compound & symmetry & system & method & remark & volume per atom [Å^3/atom] & lab value \\
\hline
V3Al2C & P4132 & - & DFT (PBE) & - & 12 & - \\
Cd2S4SeZn3 & No. 160 & at 0.5 gigapascals & Stillinger-Weber (force field) & - & 22 & - \\
B8 aluminum monophosphide & - & (0001) in-plane biaxial strain of +1% & DFT (PBEsol) & - & 16 & - \\
CuFe3Zn4 & No. 229 & - & PET-OMat-S (machine-learned potential) & not the ground state & 13 & - \\
Ru3Pt & Pmm2 & - & PET-OMat-S (machine-learned potential) & - & 14 & - \\
BiSbO4 & Cmmm & -0.8% biaxial strain in the (001) plane & MACE-MPA-0 (machine-learned potential) & - & 15 & unstrained BiSbO4 (C2/c): volume 12.86 Å³/atom (293 K, diffraction) \\
vanadium(IV) oxide (VO2) & No. 225 & - & revPBE & - & 9 & VO2 (P21/c): volume 9.84 Å³/atom (diffraction) \\
CN3Nb2Ti2 & No. 65 & - & DFT (PBEsol) & - & 10 & - \\
BaCaRu2O6 & I-42m & - & MACE-MPA-0 (machine-learned potential) & - & 13 & - \\
GeHfN8Si4 & No. 216 & - & GFN1-xTB (tight binding) & - & 10 & - \\
hcp Sc & P63/mmc & - & SCAN & - & 25 & volume 25.00 Å³/atom (diffraction) \\
Mo3N4W & No. 187 & (0001) in-plane biaxial strain of -3% & MACE-MPA-0 (machine-learned potential) & - & 10 & - \\
NaNbO3 & R3m & -0.75% biaxial strain in the (0001) plane & r2SCAN meta-GGA & - & 12 & unstrained NaNbO3 (Pbcm): volume 11.88 Å³/atom (diffraction) \\
C2SiTi & No. 186 & - & SCAN & - & 12 & - \\
CoNb & No. 221 & - & DFT-LDA & - & 14 & - \\
CoF6KMn & No. 74 & - & PBE+U & - & 16 & - \\
Hf2SSe3 & P3m1 & - & PBE+D3(BJ) & - & 24 & - \\
CoNi2PtSi4 & No. 6 & - & GFN1-xTB (tight binding) & doubtful: it relaxed to a cell whose proportions differ from the given one's by over 8% & 14 & - \\
cuprite (red copper oxide) & - & - & r²SCAN+D4 & - & 13 & volume 12.96 Å³/atom (diffraction) \\
MoN2Ru & No. 166 & at 4 gigapascals & DFT (PBEsol) & - & 10 & - \\
FePtNi6 & Pmm2 & -1% biaxial strain in the (010) plane & EAM (force field) & - & 11 & - \\
Si4Ti3Zr & No. 6 & (001) in-plane biaxial strain of -0.75% & PET-OMat-S (machine-learned potential) & - & 16 & - \\
Cu2SeTe & No. 187 & +1.6% [0001] uniaxial strain & PET-OMAD-S (machine-learned potential) & - & 18 & - \\
InKOSe & No. 25 & - & DFT-LDA & - & 25 & - \\
FeNiB2 & I-4m2 & - & DFT (PBE) & - & 8 & - \\
BaHf2O6Sr & No. 123 & (001) in-plane biaxial strain of +2% & PET-OMat-S+D3(BJ) (machine-learned potential) & - & 15 & - \\
AgAu5 & No. 10 & - & DFT (PBE) & - & 18 & - \\
CoMn & No. 65 & at 6 gigapascals & DFT (PBEsol) & - & 11 & - \\
C4Ta3Zr & No. 65 & - & MS2 & - & 11 & - \\
Al4C5HfZr & No. 160 & (0001) in-plane biaxial strain of -1.6% & MACE-MPA-0 (machine-learned potential) & - & 12 & - \\
Ge2SnN4 & Pm & - & DFT (PBEsol) & - & 14 & - \\
CdO2Zn & No. 160 & - & DFT (PBEsol) & - & 14 & - \\